Computed values

Ta2CN in P-6m2, (11-20) surface, 4.5 Å film / PBEsol (remark: doubtful) / electronic density of states near the Fermi level (within about 0.2 eV): 0.687 states/eV per atom
Fe₂PtAl₃ in No. 123 / PBEsol / lattice parameter a: 2.909 Å / unit-cell edge length c: 8.714 Å / ρ_calc: 8.732 g/cm3 / average distance from each atom to its closest neighbor: 2.476 Å / average distance between Fe and its 14 nearest neighbours: 2.648 Å
Ta₃Te₂Se₄ in No. 8 / MACE-MPA-0 (machine-learned potential) (remark: doubtful: it includes the strain energy of another functional's geometry) / ΔE_f: -0.65 eV per atom
BaHfAs₂ in No. 12 / PBEsol / bulk modulus B_0: 70 GPa
NaSr₄B₃N₆ in No. 229 / r²SCAN / lattice parameter a: 7.536 Å / ρ_calc: 3.802 g/cm3 / average distance from each atom to its closest neighbor: 1.812 Å / average distance between Sr and its 6 nearest neighbours: 2.719 Å; vs observed: a = 7.568 Å (diffraction), density = 3.754 g/cm³ (cubic, calculated from X-ray cell)
perovskite YGaO₃, point defect P_O (4-fold site), 1/24 substitution / vdW-DF-cx (remark: doubtful: it includes the strain energy of another functional's geometry) / energy of substitution: 7.91 eV
(001)-oriented Fe₂Al surface in No. 141, slab thickness = 22.3 Å / LDA (remark: doubtful: it includes the strain energy of another functional's geometry) / surface energy per unit area: 2.13 J m-2
HfPd₂Au₆, (100)-oriented film, thickness t ≈ 12 Å (ordered-cell indices), Cu substitution at the outermost Au sites / PBEsol / average distance from each atom to its closest neighbor: 2.709 Å / out-of-plane distance between the outermost atoms: 10.12 Å / nearest-neighbour separation between a substitutional atom and the host film: 2.571 Å
(100)-oriented W₂CoPt surface in No. 139, slab thickness = 3.8 Å / HSE06 / vacuum work function: 4.76 eV
Hf₃Zr₂CN₄ in No. 160, neutral point defect V_Hf (site 3 of 3), 30 atoms/cell / HSE06 / electronic density of states near the Fermi level (within about 0.4 eV): 0.178 states/eV per atom
Ir5Pt in Cmmm, (100) surface, 3.8 Å film / r²SCAN / vacuum work function: 5.84 eV
Y₂TaNbN₄O₂ in No. 5 / PBEsol / atomic volume: 12.2 A^3/atom
Hf₃Cu₄Si₂ in No. 189, neutral point defect Hf_Cu (12-fold site), 27-atom supercell, referenced to the pure elements / PET-MAD-S 1.6 (machine-learned potential) / formation energy E_f: 1.07 eV
(112̄0)-oriented MgZr₃ surface in No. 166, slab thickness = 12.7 Å / PBEsol / electronic density of states near the Fermi level (within about 0.2 eV): 1.237 states/eV per atom
(001)-oriented neptunium monosulfide surface in No. 225, slab thickness = 8.1 Å / PBEsol / vacuum work function: 2.86 eV
(110)-oriented W₂Pt₃Pd surface in No. 25, slab thickness = 9.0 Å / HSE06 / calculated band-gap energy: 0.00 eV
Li2AcBS4 in I-42m, (100) surface, 9.5 Å film / HSE06 / calculated band-gap energy: 2.89 eV
Ta₄Ir₄Al₇Pb in No. 12, distant dopant pair / HSE06 (remark: doubtful: it includes the strain energy of another functional's geometry) / pair association energy (negative favors association): 0.008 eV
(100)-oriented FeRh₂Ge surface in No. 139, slab thickness = 5.9 Å / PBEsol / calculated band-gap energy: 0.00 eV
ScInGa₂N₄ in No. 12 / revPBE0 / calculated width of the largest electronic gap close to E_F: 3.394 eV / calculated energy of the lowest unoccupied state relative to the highest occupied state: 3.394 eV
PtNiCu₂ in No. 139, point defect Mn_Ni, 1/8 substitution / r²SCAN+rVV10 (remark: doubtful) / electronic density of states near the Fermi level (within about 0.4 eV): 0.937 states/eV per atom / DOS spin polarization near E_F: -16.66 % / M_tot per cell: 5.836 μ_B / maximum site-projected spin moment: 4.020 μ_B
Nb₂Te in No. 129, 2D sheet, 1-layer / rVV10 / ΔE_f: -0.16 eV per atom
RbVO3 in Pbcm, (010) surface, 17.0 Å film / r²SCAN / electron affinity χ: 3.32 eV
Li₂PbGeSe₄ in No. 121, neutral point defect Ge_Li, 32-atom supercell, referenced to the pure elements / SOGGA11 / formation energy E_f: 3.13 eV